Calculated properties

Compound; Symmetry; Case; Functional; Remark; Result; expt.
USbS; I4/mmm, No. 139; -; N12; -; net magnetic moment 0.89 μB per atom; -
In3Al2Sb3As2; Cm; -; PET-OMat-S (machine-learned potential); -; formation energy -0.19 eV per atom; -
Ni4PdAgIn6; P2/m, No. 10; -; PET-OMat-S (machine-learned potential); -; bulk modulus 92 GPa; -
Zr2Ag2Mg3Sn; Fmmm, No. 69; lattice parameters set to Zr2Ag2In3Sn values; DFT (PBEsol); -; density of states within about 0.2 eV of the Fermi level 0.649 states/eV per atom; -
C7H6N2; P21, No. 4; at a pressure of 1 GPa; HSE06+D3; doubtful; hole mass (harmonic mean over directions) 4.880 m_e; -
C2Cl4N3P; Cmcm, No. 63; -; HSE06+D3; -; "theoretical smallest direct gap 4.969 eV; hole mass (harmonic mean over directions) 1.836 m_e"; -
Sr2Zn3Al5; P-4m2, No. 115; (110) plane strained biaxially by -1.5%; r2SCAN meta-GGA; -; "energy relative to the unstrained cell 3.523 meV/atom; mean in-plane stress, positive in tension -1.790 GPa"; -
C17H13F3O5S; P-1, No. 2; at a pressure of 0.5 GPa; HSE06+D3(BJ); doubtful: the cell isn't fully relaxed; theoretical band gap 2.38 eV; -
LaFe2Ga; P63/mmc, No. 194; lattice parameters set to LaFe2Si values; HSE06 hybrid DFT; -; "density of states within about 0.2 eV of the Fermi level 0.398 states/eV per atom; spin polarisation near the Fermi level 33.65 %; largest spin moment on one atom 2.845 μB"; -
Nb6GaSn; Pm-3; -; DFT (PBEsol); -; formation energy -0.21 eV per atom; -
FeNb2S6; Cm, No. 8; uniaxial [010] strain of -1.6%; r²SCAN+rVV10; doubtful; hole mass (harmonic mean over directions) 3.453 m_e; -
BaCaMg4Sb4; Cmmm, No. 65; lattice parameters set to BaCaMg4Bi4 values; HSE06 hybrid DFT; -; theoretical band gap 0.74 eV; -
In5BP3Sb3; P3m1; -; MACE-MPA-0 (machine-learned potential); -; formation energy 0.13 eV per atom; -
Fe3Co3Ni; I4mm; -; DFT (PBEsol); -; "transverse speed of sound in a polycrystal 2.974 km/s; elastic Debye temperature 450.7 K"; -
Nb2VN3; Cm, No. 8; uniaxial [100] strain of +1.2%; DFT (PBEsol); -; "density of states within about 0.4 eV of the Fermi level 0.294 states/eV per atom; energy relative to the unstrained cell 2.309 meV/atom; uniaxial stress, positive in tension 6.417 GPa"; -
TaPd7; I4/mmm; +3% biaxial strain in the (110) plane; GFN1-xTB (tight binding); -; volume 15.7 Å³ per atom; -
Ag3PS4; I-42m; -2% biaxial strain in the (001) plane; PBEsol+D3; -; volume 20.3 Å³ per atom; unstrained Ag3PS4 (Pmn21): volume 21.32 Å³/atom (diffraction)
SbAs3Te6; P21/m, No. 11; -; r2SCAN meta-GGA; -; volume 32.7 Å³ per atom; -
Cs2Rb2KCuSb2; R-3m, No. 166; (10-10) plane strained biaxially by +1%; HSE06 hybrid DFT; -; volume 42.3 Å³ per atom; -
CaPtO3; Cmcm, No. 63; -; DFT (PBEsol); -; bulk modulus 166 GPa; -
AlVNb2O8; Cm, No. 8; (010)-layered antiferromagnetic order; TM; doubtful: it includes the strain energy of another functional's geometry; energy relative to the ferromagnetic start 1.86 meV per V atom; -
KOH; R3m; -; HSE03; -; theoretical smallest direct gap 5.043 eV; -
C2H6N4Se2; P21/c, No. 14; -; rVV10; -; hole mass (harmonic mean over directions) 1.286 m_e; -
PbZn2O3; Immm, No. 71; at a pressure of 5 GPa; r2SCAN meta-GGA; -; volume 12.2 Å³ per atom; -
NaHg2InS4; Cm; -; HSE06 hybrid DFT; -; "onset of strong absorption (10 per μm) 2.570 eV; reflectance at 589 nm 19.79 %; refractive index at 589 nm 2.554; extinction coefficient at 589 nm 0.324; refractive index at 193 nm 2.212; extinction coefficient at 193 nm 0.921"; -
SrZn5; F-43m, No. 216; -; HISS; -; volume 19.4 Å³ per atom; SrZn5 (Pnma): volume 19.59 Å³/atom (diffraction)
Sr2FeTaO6; P4/mmm, No. 123; -; MACE-MPA-0 (machine-learned potential); -; volume 13.1 Å³ per atom; Sr2FeTaO6 (P21/c): volume 12.57 Å³/atom (diffraction)
alpha-Ta2C; P-3m1; -4.5% biaxial strain in the (10-10) plane; v2-sregTM; -; density of states within about 0.2 eV of the Fermi level 0.224 states/eV per atom; -
ZrSnSSe3; Cm; -0.8% biaxial strain in the (100) plane; HSE06+D3(BJ); doubtful; theoretical band gap 0.32 eV; -
C16H4Br4N4; P-1, No. 2; (100) plane strained biaxially by +1.2%; HSE06+D3; -; mean electron effective mass 3.51 electron masses; -
Sr4As2ClBr; P-1, No. 2; at a pressure of 3 GPa; HSE06 hybrid DFT; -; volume 29.5 Å³ per atom; -
Li2RhGa; F-43m, No. 216; -; DFT-LDA; -; lowest optical phonon at the zone centre (negative if imaginary) 192.8 cm⁻¹; -